Calculated properties

* Y3AgAu2Zn2In in Amm2: DFT (r2SCAN) gold electric field gradient (V_zz) 27.7 ×10²¹ V/m², η of the EFG at Au 0.22, absolute value of eQV_zz/h at the gold nucleus 367 MHz, max. NQR freq. (Au) 185 MHz
* Bi2O3(010) covered by Ba2ZrO4(110): r2SCAN+rVV10 with HSE06 band edges (remark: this method missed its lab check) barrier height for electrons going from Bi2O3 to Ba2ZrO4 1.99 eV
* Ca2Co(CN)2 in Ibam: r2SCAN + SOC magnetic anisotropy constant K 0.0054 MJ/m³, magnetic anisotropy energy (MAE) 0.0059 meV per magnetic atom
* EuCO3 in Pnma, at 300 K: DFT (r2SCAN) heat-capacity-weighted anharmonic phonon linewidth as a percentage of frequency 2.8
* IrNb3S6 in P6322, 193Ir Mössbauer spectrum: DFT (r2SCAN) iridium quadrupole splitting Δ -0.76 mm/s, iridium electric field gradient (V_zz) -4.94 ×10²¹ V/m², η of the EFG at Ir 0.00
* cubic Rb2KInF6, mobile holes (h⁺): HSE06 + SOC 600 K Seebeck coefficient when doped to 1e+18 carriers per cubic centimeter 844 uV/K, 600 K Seebeck coefficient when doped to 1e+19 carriers per cubic centimeter 646 uV/K, 600 K Seebeck coefficient when doped to 1e+20 carriers per cubic centimeter 447 uV/K, 600 K Seebeck coefficient when doped to 1e+21 carriers per cubic centimeter 247 uV/K
* Lu3BC3 in Cmcm: r2SCAN + SOC (remark: The undoped crystal's own electrons and holes change the coefficient by 10 μV/K or more up to 10²¹ per cm³ at 300 K, up to 10²¹ at 600 K and up to 10²¹ at 900 K, and the second set's often at heavier doping and lower temperature too. Those values, of which some even have their sign reversed, hang on the overlap, and on giving electrons and holes the same relaxation time. r2SCAN can close a real gap) Seebeck coefficient at zero doping and T = 900 K -6 uV/K
* rubidium hexafluorotitanate in P63mc: DFT (r2SCAN) rms thermal displacement of Rb atoms parallel to c at 298 K 0.150 Å, rms displacement of Rb perpendicular to c at 298 K 0.142 Å, rms thermal displacement of Ti atoms parallel to c at 298 K 0.126 Å, rms displacement of Ti perpendicular to c at 298 K 0.116 Å, rms thermal displacement of F atoms parallel to c at 298 K 0.167 Å, rms displacement of F perpendicular to c at 298 K 0.161 Å
* BiCr2SbO8 in Cmmm: r2SCAN + SOC magnetic anisotropy constant K 0.038 MJ/m³, magnetic anisotropy energy (MAE) 0.016 meV per magnetic atom
* Hg3MnS2F6 in P-3m1: r2SCAN + SOC magnetic anisotropy constant K 0.0078 MJ/m³, magnetic anisotropy energy (MAE) 0.010 meV per magnetic atom
* KMnThSe4 in P21/m: r2SCAN+rVV10 n(K 3p) per atom summed over filled states 6.0, barycentre of the filled part of the K 3p band referenced to the valence band edge E_v -13.54 eV, n(Mn 3d) per atom summed over filled states 5.4, barycentre of the filled part of the Mn 3d band referenced to the valence band edge E_v -2.84 eV, n(Th 6d) per atom summed over filled states 2.3, n(Th 5f) per atom summed over filled states 0.6
* Al7Pt19W74 glass: DFT (r2SCAN) (remark: a learned potential made the glass) modulus of elasticity 171.192 GPa
* ScTi2Mn9 in R-3m: r2SCAN + SOC magnetic anisotropy constant K -1.37 MJ/m³, magnetic anisotropy energy (MAE) -0.17 meV per magnetic atom
* TiMnPt2Ga2 in P-3m1: DFT (r2SCAN) platinum electric field gradient (V_zz) 21.6 ×10²¹ V/m², η of the EFG at Pt 0.00
* BaAu2O4(112)/cubic ZnS(110) junction: r2SCAN+rVV10 interface separation energy 1.16 J m-2, dipole-induced potential shift at the interface -0.09 eV
* PtAgAu2 in P4/mmm: DFT (r2SCAN) platinum electric field gradient (V_zz) -0.78 ×10²¹ V/m², η of the EFG at Pt 0.00, gold electric field gradient (V_zz) 1.26 ×10²¹ V/m², η of the EFG at Au 0.00
* Y4C2BiSb in P-6m2: DFT (r2SCAN) light transmittance τ_v of a 10 nm layer 32 %
* Cu2CdSiS4 in I-42m: GW (G₀W₀@r2SCAN) calculated bandgap 2.31 eV [lab value: Cu2CdSiS4 (Pmn21): band gap = 2.52 eV (powder, UV/Vis/NIR diffuse reflectance)]
* Mo2O4(P2O7) in Pnma, substitutional tungsten impurity at the molybdenum site (W(Mo)), site 4c at -0.0 0.25 0.22, in the growth that favours it most: r2SCAN with HSE06 band edges formation energy for E_F in the middle of the band gap 0.33 eV
* Ba5Sb3 in P63/mcm: r2SCAN+rVV10 calculated E_g^dir 0.51 eV, calculated band gap in the presence of spin-orbit coupling 0.46 eV
* Ir4PdAl5 in P4/mmm: DFT (r2SCAN) spectral width of the hyperbolic regime 0.00 eV
* NbP(001)/TaGe2(10-10) junction: r2SCAN+rVV10 (remark: the work of separation and contact potential missed their lab checks) interface separation energy 2.45 J m-2, work function difference (NbP minus TaGe2) 0.57 eV
* Cs8Br3Cl4 in C2/m: r2SCAN+rVV10 electron effective mass along b 0.64 m0, m_e*[100] 0.64 m0, m_e* (⊥ ab) 3.9 m0
* AuZn3 in P63/mmc, 197Au Mössbauer spectrum: DFT (r2SCAN) gold quadrupole splitting Δ -0.82 mm/s, gold electric field gradient (V_zz) -7.73 ×10²¹ V/m², η of the EFG at Au 0.00
* RbMnRhCl6 in P312: r2SCAN + SOC local orbital moment on Mn for spin quantisation along the c axis 0.005 μB, orbital magnetic moment of manganese with spins along [1 −1 0] 0.004 μB
* ThCr2Si2-type KNi2Se2 in I4/mmm: r2SCAN + SOC magnetic anisotropy constant K 0.91 MJ/m³, magnetic anisotropy energy (MAE) 0.29 meV per magnetic atom, μ₀H_a 8.4 T, κ (magnetic hardness) 3.94, upper limit of the energy product 15 kJ/m³
* InN(11-20)/AlInAs2(001) [zincblende (100)] junction: r2SCAN+rVV10 shortest interatomic distance across the interface 1.87 Å
* CuAgAu2 in P4/mmm, 197Au Mössbauer spectrum: DFT (r2SCAN) gold quadrupole splitting Δ 0.70 mm/s, gold electric field gradient (V_zz) 6.50 ×10²¹ V/m², η of the EFG at Au 0.34
* TiCrCo in Imma: DFT (r2SCAN) Curie–Weiss temperature -5.9 K
* Ca6HfO8 in Fm-3m, substitutional cobalt impurity at the hafnium site (Co(Hf)), in the growth that favours it most: r2SCAN with HSE06 band edges (remark: further charges may be stable) E_f(q = +2, E_F = E_VBM) -0.89 eV, E_f(q = +1, E_F = E_VBM) -0.53 eV, E_f(q = 0, E_F = E_VBM) 0.79 eV, E_f(q = -1, E_F = E_VBM) 3.39 eV, E_f(q = -2, E_F = E_VBM) 7.16 eV, E_f(q = -3, E_F = E_VBM) 12.58 eV
* wittichenite (BiCu3S3), on the r2SCAN structure: G₀W₀@PBE calculated bandgap 1.60 eV [lab value: optical gap = 1.4 eV (direct forbidden Tauc fit, optical absorption)]
* Ba6BiP3 in P21/m, mobile holes (h⁺): r2SCAN + SOC (remark: The undoped crystal's own electrons and holes change the coefficient by 10 μV/K or more up to 10¹⁸ per cm³ at 600 K and up to 10¹⁹ at 900 K, and the second set's often at heavier doping and lower temperature too. Those values hang on the gap, and on giving electrons and holes the same relaxation time. r2SCAN usually makes a gap too narrow. HSE06 gives these bands a gap of 0.78 eV) 300 K Seebeck coefficient when doped to 1e+21 carriers per cubic centimeter 5 uV/K